Calculated properties

According to r2SCAN, triclinic B6 C6 Cu1 Ti12 in P-1 (without spin polarization) has a ΔEf of -0.84 eV atom⁻¹.
At the r2SCAN level, tetragonal Cd1 Hf1 in P4mm shows a net magnetic moment μ of 0.00 μB per atom.
According to r2SCAN, rhombohedral Hf1 Li2 N2 in R-3m has a volume of 10.1 Å³/atom.
At the HSE06 level, tetragonal As2 Ca1 O8 Zr1 in I-4m2 shows a computed min. direct gap of 5.83 eV, a crystal density of 4.58 g/cc and a decomposition energy (negative if stable) of 23 meV/atom.
At the r2SCAN+rVV10 level, the cubic Bi1 K3 S3(100) surface in P2_13 shows a valence band maximum below the vacuum level of 4.40 eV.
At the r2SCAN level, YCo14Ni6Al2B6 in R3m shows a G of 101 GPa and an E of 261 GPa.
According to r2SCAN, triclinic Fe1 Ge16 O48 P1 Si6 in P1 has a decomposition energy (negative if stable) of 62 meV/atom.
At the r2SCAN level, orthorhombic Ba1 N2 Ti1 in Pbca shows a net magnetic moment μ of 0.00 μB per atom.
According to HSE06, hexagonal ordered Rb0.25Na0.5Li0.25ScO2 in P6_3/mmc has a computed band gap of 5.27 eV.
As measured, La2S3 (phase not stated) has a band gap of 2.91 eV. At the HSE06 level, α-La2S3 shows a computed band gap of 1.73 eV.
At the r2SCAN level, the monoclinic As1 B3 P2(021) surface in Cc (remark: may be polar) shows a surface energy σ of 1.90 J m-2.
According to r2SCAN, hexagonal Fe1 Hf1 Si1 in P-62m has a largest atom-resolved magnetic moment of 2.07 μB, a magnetic polarization J of 0.00 T, a modulus of the electron spin polarization P(EF) of 0.00 % and an energy change from FM to the most stable non-FM ordering of -128 meV per magnetic atom.
At the HSE06+D3 level, monoclinic Na2 S4 Se1 in P2_1/c shows a volume of 22.1 Å³/atom.
According to r2SCAN, NaCa2Nd5Al4O16 in Pmm2 has a G of 98 GPa and an E of 248 GPa.
At the r2SCAN level, hexagonal Al1 Li1 N2 O3 Si2 in P6_3/mmc shows a STH binding energy of 0.70 eV and a hole polaron level above the VBM of 1.75 eV.
At the r2SCAN+rVV10 level, the trigonal C3 In2 N6(11-20) surface in P321 shows a surface energy σ of 0.73 J m-2.
According to r2SCAN, Ti4Hg2C3 in P-3m1 has a Wulff-averaged surface energy of 1.29 J m-2, an area fraction of the dominant facet family in the Wulff shape of 46 %, a flatness of the crystal's equilibrium form of 1.66, an elongation of the crystal's equilibrium form of 1, an equilibrium crystal shape (ECS) sphericity Ψ of 0.82 and an energy of formation for a particle 5 nanometres in size of -0.606 eV atom⁻¹.
As measured, CuS (P63/mmc) has a volume of 17.01 Å³/atom (diffraction). At the r2SCAN level, CuS in P-3m1 shows a volume of 16.9 Å³/atom.
According to r2SCAN, the monoclinic As3 La1 Zn3(001) surface in C2/m has a work function Φ of 5.20 eV.
According to r2SCAN, a neutral Zn-site vacancy in orthorhombic Ag5 Sr2 Zn5 in Pmmm (Zn-rich growth conditions) has a defect formation enthalpy ΔHf of 0.86 eV.
At the r2SCAN level, Rb7LiSi8 in Pa-3 shows a compression modulus of 17 GPa.
At the r2SCAN level, triclinic Ba2 O12 Re2 W1 in P-1 shows an elongation of the crystal's equilibrium form of 1.23, a flatness of the crystal's equilibrium form of 1.11, an area fraction of the dominant facet family in the Wulff shape of 28 %, a Wulff-averaged surface energy of 0.30 J m-2, an energy of formation for a particle 5 nanometres in size of -2.368 eV atom⁻¹ and an equilibrium crystal shape (ECS) sphericity Ψ of 0.90.
According to r2SCAN, rhombohedral Al3 Cu1 Hf1 Ta1 in R3m has a volume of 15.6 Å³/atom.
At the r2SCAN level, monoclinic Mn3 Pd6 Sn1 in C2/m shows a largest atom-resolved magnetic moment of 4.16 μB, a magnetic polarization J of 0.00 T, a modulus of the electron spin polarization P(EF) of 29 % and an energy change from FM to the most stable non-FM ordering of -159 meV per magnetic atom.
As measured, VC (Fm-3m) has a density of 5.77 g/cm³ (specific gravity). As measured, VC (NaCl-type, Fm-3m) has a cohesive energy of 6.865 eV per atom. At the r2SCAN level, cubic VC (without spin polarization) shows a crystal density of 5.87 g/cc, a cohesion energy of 6.67 eV atom⁻¹ and a Fermi-level density of states of 0.536 per eV per atom.
According to r2SCAN, rhombohedral As2 O8 Ra3 in R-3m has a volume of 16.9 Å³/atom.
At the HSEsol level, triclinic ordered CuGaW1.5Mo0.5O8 in P1 shows a net magnetic moment μ of 0.00 μB per atom.
According to r2SCAN, triclinic Ba7 Ir2 O13 in P1 has a largest atom-resolved magnetic moment of 1.13 μB, a magnetic polarization J of 0.00 T and an energy change from FM to the most stable non-FM ordering of -17 meV per magnetic atom.
At the r2SCAN level, hexagonal S1 Ti1 in P-6m2 shows a computed band gap of 0.00 eV.
According to r2SCANh, monoclinic Be1 Mg13 P28 Si1 Sn13 in C2 has a decomposition energy (negative if stable) of 13 meV/atom.
According to r2SCAN, the trigonal Ag6 Al2 Mg1(0001) surface in P-3m1 has a surface energy σ of 0.93 J m-2.
At the r2SCAN level, cubic Fe7 Ni8 Si8 in F-43m shows a volume of 13.6 Å³/atom.